{"compound": "MoW2C3", "space_group": "R32", "method": "PET-MAD-S 1.6 (machine-learned potential)", "formation energy from the elements [eV per atom]": -0.21}
{"compound": "FePd3", "space_group": "Pmmm", "method": "DFT (PBE)", "bulk modulus B_0 [GPa]": 168, "measured": "FePd3 (atomically ordered cubic (Cu3Au type), Pm-3m): bulk modulus = 188 GPa (single crystal, high-pressure single-crystal neutron diffraction)"}
{"compound": "NaYbS2", "space_group": "R-3m", "system": "(11-20) surface, 3.9 Å film", "method": "HSE06 hybrid DFT", "remark": "4f levels left out", "theoretical energy band gap [eV]": 4.05, "measured": "bulk NaYbS2 (R-3m): optical gap = 2.7 eV (roughly, at an unstated temperature, by optical absorption)"}
{"compound": "InGaAlSb3", "space_group": "Imm2", "system": "neutral Sb interstitial, 30-atom cell", "method": "DFT (PBEsol)", "remark": "doubtful", "total spin moment m_s of the cell [Bohr magnetons]": 0.163, "maximum site-projected spin moment [Bohr magnetons]": 0.016}
{"compound": "TaNbP2", "space_group": "Pc", "method": "DFT (PBEsol)", "mean interatomic distance between niobium and its 6 nearest neighbouring atoms [Å]": 2.521, "mean interatomic distance between tantalum and its 6 nearest neighbouring atoms [Å]": 2.520}
{"compound": "HfVO4", "space_group": "Cmmm", "method": "DFT (PBEsol)", "remark": "doubtful", "density of electronic states g(E) within roughly 0.4 eV on either side of the Fermi level [states/eV per atom]": 0.444, "spin polarization near E_F [%]": 97.98}
{"compound": "YNi2Pt3", "space_group": "Cmmm", "method": "DFT (PBEsol)", "theoretical density [g/cc]": 13.84, "average nearest-neighbor distance [Å]": 2.587, "cell parameter a [Å]": 4.940, "lattice constant b [Å]": 9.067, "lattice parameter c [Å]": 4.240, "mean interatomic distance between nickel and its 6 nearest neighbouring atoms [Å]": 2.516}
{"compound": "Ba3AlAs3", "space_group": "Cmce", "system": "neutral interstitial lithium atom (Li_i), 28-atom cell", "method": "RPBE", "remark": "doubtful", "total spin moment m_s of the cell [Bohr magnetons]": 0.446, "maximum site-projected spin moment [Bohr magnetons]": 0.006}
{"compound": "wurtzite MgTe(11-20)", "space_group": "P63mc", "system": "9.2 Å film", "method": "HSE06 hybrid DFT", "electron affinity χ [eV]": 2.95}
{"compound": "LaSn2Pb", "space_group": "P4/mmm", "method": "vdW-DF", "remark": "doubtful: it includes the strain energy of another functional's geometry", "energy of mixing ΔE_mix (reference states: LaSn3 and LaPb3, both in space group Pm-3m) [meV/atom]": 3.394}
{"compound": "Y2TaNbO7N", "space_group": "P1", "system": "middle pair", "method": "r2SCAN meta-GGA", "total spin moment m_s of the cell [Bohr magnetons]": 2, "maximum site-projected spin moment [Bohr magnetons]": 1.254}
{"compound": "ScBi2FeO6", "space_group": "R3", "system": "neutral O vacancy (site 1 of 2), 30-atom cell", "method": "r2SCAN meta-GGA", "remark": "not the ground state; doubtful: the moment doesn't fit the electron count, so bands are partly filled on this k-mesh", "total spin moment m_s of the cell [Bohr magnetons]": 13.5, "maximum site-projected spin moment [Bohr magnetons]": 3.760}
{"compound": "CuPt-type InGaAs2(11-20)", "system": "8.3 Å film", "method": "PW91", "remark": "doubtful: it includes the strain energy of another functional's geometry", "surface formation energy [J/m²]": 0.44}
{"compound": "BaCd2Sb2", "space_group": "P-3m1", "system": "(11-20) surface, 4.9 Å film", "method": "PBE+D4", "remark": "doubtful: it includes the strain energy of another functional's geometry", "surface formation energy [J/m²]": 0.53}
{"compound": "InSbTe3(010)", "space_group": "Cc", "system": "12.2 Å film", "method": "DFT (PBE)", "theoretical energy band gap [eV]": 0.88}
{"compound": "zinc-blende SnGe(110)", "system": "11.0 Å film, hydrogen-capped", "method": "DFT (PBE)", "electron affinity χ [eV]": 4.16}
{"compound": "WMoSe3Te", "space_group": "P3m1", "system": "substitutional iron on the tungsten site (Fe_W), 1 in 4", "method": "rev-vdW-DF2", "total spin moment m_s of the cell [Bohr magnetons]": 2.003, "maximum site-projected spin moment [Bohr magnetons]": 1.859}
{"compound": "gamma-CuBr(110)", "system": "6.1 Å film", "method": "GLLB-SC", "theoretical minimum direct energy gap [eV]": 2.962, "measured": "bulk CuBr (F-43m): band gap = 2.94 eV (298 K)"}
{"compound": "SnGe3", "space_group": "Pmn21", "system": "B substituting for Ge (next to 4 Ge), 8.33% B", "method": "DFT-LDA", "density of electronic states g(E) within roughly 0.4 eV on either side of the Fermi level [states/eV per atom]": 0.161}
{"compound": "SiO2", "space_group": "Fddd", "system": "substitutional boron on the silicon site (B_Si), 1 in 12", "method": "DFT (PBEsol)", "total spin moment m_s of the cell [Bohr magnetons]": 1, "maximum site-projected spin moment [Bohr magnetons]": 0.174}
{"compound": "CoF3", "space_group": "R-3c", "system": "(10-10) surface, 4.4 Å film", "method": "DFT (PBE)", "remark": "not the ground state", "electron affinity χ [eV]": 8.05}
{"compound": "Sc2O3(0001)", "space_group": "R-3c", "system": "7.2 Å film", "method": "DFT (PBE)", "average nearest-neighbor distance [Å]": 2.036, "slab thickness between the outermost nuclei [Å]": 4.627, "minimum interatomic distance [Å]": 1.962}
{"compound": "In2AlSb3", "space_group": "P3m1", "system": "substitutional cadmium on the aluminum site (Cd_Al), 1 in 4", "method": "DFT (PBE)", "remark": "doubtful", "total spin moment m_s of the cell [Bohr magnetons]": 0.056, "maximum site-projected spin moment [Bohr magnetons]": 0.003}
{"compound": "tetradymite-type Sb2SeTe2", "space_group": "R-3m", "system": "sheet, 2 layers", "method": "r²SCAN+D3(BJ)", "electron affinity χ [eV]": 4.27}